AsNb₂P (Pc, #7), under 3 GPa
functional: DFT (PBE)
volume: 16.5 Å³/atom

AlSe, nanosheet
functional: DFT (PBEsol)
mean electron mass: 0.34 m_e

WMo7N8 (P-6m2), -3% uniaxial strain along [1-100]
functional: DFT (PBE)
remark: doubtful: the average over energy may be far from the value at the Fermi level itself, and can even change the other way
density of states within about 0.4 eV of the Fermi level: 0.386 states/eV per atom

α-Cr₂O₃, (10-10) in-plane biaxial strain of +2%
functional: DFT (r2SCAN)
net moment: 0.00 μB/atom

Cd₄Mg₃SeTe₆ (Cm, #8), (001) in-plane biaxial strain of +1%
functional: DFT (PBEsol)
volume: 32.9 Å³/atom

As₃SbTa₅ (Cm, #8), (001) in-plane biaxial strain of +1%
functional: DFT (PBE)
density of states within about 0.2 eV of the Fermi level: 0.349 states/eV per atom

CdO₂Sn (P4mm, #99)
functional: r2SCAN+rVV10
volume: 16.6 Å³/atom

AgMo (Cmmm, #65)
functional: MACE-MPA-0 (machine-learned potential)
energy of formation: 0.50 eV/atom

FePtNi6 (P4/mmm), -3% biaxial strain in the (001) plane
functional: WC
density of states within about 0.2 eV of the Fermi level: 1.232 states/eV per atom
spin polarisation near the Fermi level: -61.03 %
largest spin moment on one atom: 2.761 μB

O₅Ta₂ (I4/mmm, #139), under 4 GPa
functional: DFT (PBE)
calculated smallest direct gap: 1.679 eV
expt.: O5Ta2 (Amm2) at ambient pressure: band gap 4.0 eV (powder, diffuse reflectance)

Ge₂HfTi (P2₁/m, #11)
functional: DFT (PBE)
energy of formation: -0.60 eV/atom

Ca₂CrO₆Ti (P4/mmm, #123)
functional: PBE+U
density of states within about 0.2 eV of the Fermi level: 0.167 states/eV per atom
spin polarisation near the Fermi level: 9.80 %
largest spin moment on one atom: 2.160 μB

AlAsInP (P3m1, #156), (0001) in-plane biaxial strain of +1%
functional: PBE0@PBE
calculated band gap: 2.54 eV

PtGe2 (Pnnm), +0.5% biaxial strain in the (100) plane
functional: DFT (PBE)
longest distance from Pt to its first shell of neighbours: 2.572 Å
strain normal to the (100) plane: -0.512 %

GeO₈Si₃ (P2/m, #10), (010) in-plane biaxial strain of +2%
functional: rigid-ion Morse (force field)
volume: 8.8 Å³/atom

Ge₂MoNiPd₂ (P-4m2, #115), under biaxial strain of -2.4% in the (100) plane, other dimensions fixed
functional: MACE-MPA-0 (machine-learned potential)
energy relative to the unstrained cell: 18.53 meV/atom
mean in-plane stress, positive in tension: -8.780 GPa

Na₂NbO₆Ta (P4/mmm, #123), +3.38% [001]/[100] shear strain
functional: DFT (PBE)
energy relative to the unstrained cell: 3.463 meV/atom
shear stress: 2.614 GPa

AuSb₂Sn₂ (C222, #21)
functional: DFT (r2SCAN)
energy of formation: 0.12 eV/atom

Al₅Ga₃N₈ (Cm, #8), (001) in-plane biaxial strain of -1.5%
functional: MS2
calculated band gap: 3.61 eV

ZrSnS4, sheet, +0.5% biaxial strain in its plane
functional: DFT (PBEsol)
remark: doubtful: the gap is so narrow that the bands may be inverted
hole mass (harmonic mean over directions): 0.325 m_e

BrNW (Cmmm, #65)
functional: DFT (PBEsol)
density of states within about 0.2 eV of the Fermi level: 0.671 states/eV per atom

LaNbO4 (P-4m2)
functional: optB86b-vdW
remark: doubtful
mean electron mass: 0.66 m_e

B₆NP₅ (Cm, #8), +4.5% [100]/[010] shear strain
functional: DFT (r2SCAN)
mean electron mass: 0.36 m_e

Cl₂In₂P₂Zn (R3m, #160)
functional: rVV10
energy of formation: -0.42 eV/atom

VNCl (Cmmm), at 2 GPa
functional: DFT (PBE)
lattice constant a: 6.312 Å
lattice constant b: 8.688 Å
lattice constant c: 2.979 Å
density: 4.082 g/cm³
mean distance to the nearest neighbour: 2.057 Å
shortest distance from N to its first shell of neighbours: 1.875 Å

F₁₂K₂LiV₃ (R-3m, #166)
functional: DFT (r2SCAN)
largest spin moment on one atom: 1.870 μB

AuCu₃Sn₄ (P-6m2, #187), +1.8% [1-100]/[0001] shear strain
functional: DFT (PBE)
calculated band gap: 0.00 eV

Ga₂Se₄Zn (Fmm2, #42)
functional: PBE+D3(BJ)
energy relative to the I-4 order: 5.809 meV/atom

AlIn₄N₆Sc (P3m1, #156), under 20 GPa
functional: PET-OMat-S (machine-learned potential)
lowest optical phonon at the zone centre (negative if imaginary): 41.03 cm⁻¹

AsGaInP (P3m1, #156), uniaxial strain ε = +0.75% along [0001]
functional: HSE06@PBE
calculated band gap: 0.98 eV

BeCd₃S₂Se₂ (P3m1, #156)
functional: PW91
mean electron mass: 0.13 m_e

Cs₂F₆Mn (Fm-3m, #225)
functional: PET-OMat-S (machine-learned potential)
volume: 21.3 Å³/atom